{"formula": "tetragonal YScGa₂N₄", "sg": "No. 82", "xc": "SCAN", "volume per atom [Å^3/atom]": 13.7}
{"formula": "Ga3AlN2P2", "sg": "Cmm2", "xc": "PBEsol", "volume per atom [Å^3/atom]": 15.2}
{"formula": "tetragonal Sn", "sg": "No. 96", "xc": "PET-OMAD-S (machine-learned potential)", "volume per atom [Å^3/atom]": 29.5, "measured": "Sn (I41/amd): volume = 27.05 Å³/atom (diffraction)"}
{"formula": "monoclinic Ga₂Al₂As₃Bi", "sg": "No. 6", "case": "[100] axis strained uniaxially by +1%", "xc": "PBE+D3(BJ)", "volume per atom [Å^3/atom]": 25.1}
{"formula": "rhombohedral Y₂O₃", "sg": "No. 167", "case": "under an applied pressure of 2 GPa", "xc": "MACE-MPA-0 (machine-learned potential)", "volume per atom [Å^3/atom]": 14.7, "measured": "Y2O3 (Ia-3) at ambient pressure: volume = 14.91 Å³/atom (diffraction)"}
{"formula": "orthorhombic RbB₂C₆", "sg": "No. 38", "xc": "PET-OMat-S (machine-learned potential)", "volume per atom [Å^3/atom]": 15.0}
{"formula": "Ag2NiSn", "sg": "Pmmn", "xc": "PBEsol", "volume per atom [Å^3/atom]": 16.1}
{"formula": "InN", "case": "[0001] axis strained uniaxially by +0.8%", "xc": "PBEsol", "volume per atom [Å^3/atom]": 15.5, "measured": "unstrained InN (P63mc): volume = 15.39 Å³/atom (diffraction)"}
{"formula": "monoclinic ordered Mg₀.₅Cd₀.₂₅Zn₀.₂₅S", "sg": "No. 8", "xc": "PBE", "volume per atom [Å^3/atom]": 23.1}
{"formula": "Ba4ICl7", "sg": "Pm", "xc": "r²SCAN+SOC", "volume per atom [Å^3/atom]": 31.1}
{"formula": "rock-salt AgCl", "case": "(001) plane strained biaxially by +1%", "xc": "LDA", "volume per atom [Å^3/atom]": 19.4, "measured": "unstrained AgCl (Fm-3m): volume = 21.33 Å³/atom (diffraction)"}
{"formula": "gamma-TiH", "sg": "No. 131", "case": "under an applied pressure of 10 GPa", "xc": "LDA", "volume per atom [Å^3/atom]": 8.8}
{"formula": "monoclinic HfNiGeSi", "sg": "No. 6", "xc": "PET-OMat-S (machine-learned potential)", "volume per atom [Å^3/atom]": 15.7}
{"formula": "trigonal LiNbO₂", "sg": "No. 156", "case": "under an applied pressure of 2 GPa", "xc": "PBE+D3(BJ)", "volume per atom [Å^3/atom]": 9.6, "measured": "LiNbO2 (P63/mmc) at ambient pressure: volume = 9.66 Å³/atom (diffraction)"}
{"formula": "monoclinic ordered HgS₀.₇₅Se₀.₂₅", "sg": "No. 12", "xc": "r2SCAN", "volume per atom [Å^3/atom]": 21.8}
{"formula": "Al2AsN", "sg": "P4/mmm", "case": "-1.5% uniaxial strain along [100]", "xc": "PET-MAD-S 1.6 (machine-learned potential)", "volume per atom [Å^3/atom]": 13.4}
{"formula": "trigonal AuInSeTe", "sg": "No. 156", "case": "under an applied pressure of 4 GPa", "xc": "SevenNet-l3i5 (machine-learned potential)", "volume per atom [Å^3/atom]": 29.4}
{"formula": "hcp Cd", "xc": "LAK", "volume per atom [Å^3/atom]": 24.6, "measured": "volume = 21.59 Å³/atom (diffraction)"}
{"formula": "PNbSe4", "sg": "Cmmm", "xc": "PET-OMat-S (machine-learned potential)", "volume per atom [Å^3/atom]": 23.8}
{"formula": "trigonal NaGe₂", "sg": "No. 164", "xc": "PBE", "volume per atom [Å^3/atom]": 24.4}
{"formula": "tetragonal Y₂Sc₂InN₅", "sg": "No. 139", "xc": "PBE", "volume per atom [Å^3/atom]": 13.2}
{"formula": "monoclinic As₃SbSeTe₅", "sg": "No. 8", "xc": "PET-OMat-S (machine-learned potential)", "volume per atom [Å^3/atom]": 31.7}
{"formula": "monoclinic Fe₈Co₅Ni₃", "sg": "No. 10", "case": "(001) plane strained biaxially by -0.8%", "xc": "MACE-MPA-0 (machine-learned potential)", "remark": "doubtful: it relaxed to a cell whose proportions differ from the given one's by over 8%", "volume per atom [Å^3/atom]": 11.6}
{"formula": "tetragonal NbN", "sg": "No. 109", "xc": "MACE-MPA-0+D3(BJ) (machine-learned potential)", "volume per atom [Å^3/atom]": 10.8, "measured": "NbN (Fm-3m): volume = 10.57 Å³/atom (diffraction)"}